| crystal | space group | system | experiment | method | remark | result |
|---|---|---|---|---|---|---|
| M'-YTaO4 | - | Ir_Y, 1 in 4 | YTaO4 (P2/c): optical gap 5.1 eV (at an unstated temperature, from absorption and luminescence, on a powder) | DFT-HSE06 | - | theoretical maximum bandgap in the neighbourhood of the Fermi energy 3.515 eV; theoretical HOMO-LUMO energy gap ΔE_HL 3.515 eV |
| Sc3GeTe2 | Fddd | - | - | SevenNet-l3i5 (machine-learned potential) | without LO-TO splitting | ω_max(Γ) 212 cm^-1 |
| Fe2Ni7 intermetallic | P-62m | neutral V_Ni (11-fold site), 27-atom cell, Ni-rich | - | MACE-MPA-0 (machine-learned potential) | - | ΔE_f 1.40 eV |
| AuPb3 | I-42m | (101) surface, 8.0 Å film | - | MS-B86bl | doubtful: it includes the strain energy of another functional's geometry | γ_surf 0.35 J m-2 |